Computed values

According to BLYP, the Pd-Al compound PdAl8 in #139 has a computed band gap of 0.0 eV.
At the DFT (r2SCAN) level, sodium vanadium telluride (Na3VTe4) in #217 shows a directionally averaged hole effective mass (harmonic mean) of 0.356 m_e, a shear modulus (VRH average) of 3.16 GPa, an aggregate Young's modulus Y (VRH) of 8.97 GPa, a c11 of 30.12 GPa and a c12 of 13.75 GPa.
At the PET-OMAD-S (machine-learned potential) level, CsRbNaYCl6 in F-43m shows a volume of 30 Å3/atom.
At the r²SCAN+D3(BJ) level, MoW3S3Se5 in #156 shows an enthalpy of formation of -0.8 eV per atom.
At the DFT (r2SCAN) level, HfZrMoTiO8 in #16 (uniaxial strain ε = +1.6% along [010]) shows a magnetization M of 0.2 μB per atom.
At the rVV10 level, C8H6N2O2S4 in #2 (under 1.5 GPa pressure) shows a directionally averaged hole effective mass (harmonic mean) of 0.582 m_e.
At the DFT (PBEsol) level, indium thallium chloride (InTlCl6) in #148 shows a volume of 25 Å3/atom.
According to SevenNet-0 (machine-learned potential), hafnium selenide (Hf5Se4) in #87 has a c44 of 34.07 GPa and a Voigt-Reuss-Hill Poisson ratio ν_VRH of 0.385.
At the DFT (PBEsol) level, tantalum niobium selenide (TaNbSe5) in #129 shows a K_0 of 47 GPa.
At the MS1 level, BiSbO2Se in #65 (ε_biax = -2.25% in the (001) plane, all other strains zero) shows a strain energy of 12.84 meV per atom and an average in-plane normal stress (+ tensile, − compressive) of -5.078 GPa.
According to DFT (PBEsol), lanthanum gold oxide (LaAuO3) in #40 has a minimum optical phonon frequency ω_min at the Γ point (imaginary modes negative) of 92.29 cm-1.
According to DFT (r2SCAN), iron oxide (Fe4O5) in #63 (remark: not the ground state) has a volume of 10 Å3/atom. Experiment gives it a volume of 9.94 Å³/atom (diffraction).